First-principles data

* AuAlSe2 in P-3m1: MACE-MPA-0 (machine-learned potential) average volume per atom 20.7 Å³/atom
* NaPt3C in P6/mmm, on the lattice of NaPt3B: r²SCAN density of electronic states g(E) within roughly 0.2 eV on either side of the Fermi level 0.187 states/eV per atom
* Mg2ZnCdO4 in P-4m2, -2% uniaxial strain along [110]: PET-OMat-S (machine-learned potential) strain energy per atom 0.897 meV per atom, uniaxial stress (+ tensile, − compressive) -1.073 GPa
* Ga5AlN6 in P3m1, (0001)-plane biaxial strain: -1%: PBEsol+D3(BJ) hole effective mass (harmonic mean over directions) 0.508 m_e
* Cs2Ge2Cl3Br3 in P4mm, in the unit cell of Cs2Sn2Cl3Br3: vdW-DF-cx calculated energy band gap 1.08 eV
* Y3InC in Pm-3m: PET-MAD-S 1.6 (machine-learned potential) average volume per atom 23.8 Å³/atom
* InGaTe2 in I4/mcm: GGA-PBEsol average volume per atom 28.5 Å³/atom
* 1T-PtSe2: LDA (remark: without LO-TO splitting) highest-frequency Γ mode without LO–TO splitting 221 cm⁻¹
* La3ReO8 in Cmcm, +1% axial strain in the [100] direction: MACE-MPA-0+D3(BJ) (machine-learned potential) average volume per atom 14.1 Å³/atom [lab value: unstrained La3ReO8 (P21/m): volume 13.90 Å³/atom (diffraction)]
* K2AgSbBr6 in Fm-3m, P = 4 GPa: r²SCAN lattice parameter along the a axis 10.71 angstrom, theoretical density 4.255 g/cm3, average nearest-neighbor distance ⟨d_NN⟩ 2.884 angstrom, minimum distance from Ag to its nearest neighbors 2.651 angstrom, maximum first-shell bond length around silver 2.651 angstrom, ΔV/V -10.82 %
* GaS, atomically thin sheet, +6% in-plane uniaxial strain perpendicular to the shortest lattice vector: GGA-PBEsol strain energy per atom 23.75 meV per atom, in-plane uniaxial stress (+ tensile, − compressive) 4.490 N/m
* As2GaAlN4 in P3m1: HSEsol (remark: doubtful: the step to a band edge, which was taken from another method's bands, may not hold here) calculated energy band gap 0.55 eV